Calculated properties

At the r2SCAN+rVV10 level, Cd12PdTe16Zn3 [Fmm2, no. 42] shows a V/N of 33 Å³ per atom.

According to r2SCAN, Fe4HfMn [F-43m, no. 216] has a V/N of 13 Å³ per atom.

At the HSE06 level, Ag4As2O5 [Pnna, no. 52] shows a V/N of 18 Å³ per atom.

According to LDA, Hf2HgN [Cmcm, no. 63] has a V/N of 15 Å³ per atom.

According to r2SCAN, cubic NiP2 has a V/N of 13 Å³ per atom. As measured, NiP2 (C2/c) has a volume of 14.50 Å³/atom (diffraction).

At the r2SCAN+rVV10 level, AsMgPSi [I2_12_12_1, no. 24] shows a V/N of 22 Å³ per atom.

According to r2SCAN+U, Mg3MnO4 [R-3m, no. 166] has a V/N of 10 Å³ per atom.

At the r2SCAN+rVV10 level, CdO2Sr [R-3m, no. 166] shows a V/N of 15 Å³ per atom.

According to r2SCAN, monoclinic Cr3Te4 has a V/N of 25 Å³ per atom.

According to HSE06, MgNb2O6 [P-421m] has a V/N of 11 Å³ per atom. Experimentally, MgNb2O6 (Pbcn) has a volume of 11.31 Å³/atom (diffraction).

According to r2SCAN, BaO6SrZr2 [Imm2, no. 44] has a V/N of 14 Å³ per atom.

According to r2SCAN, Ti3BiTe [P21/m] has a V/N of 22 Å³ per atom.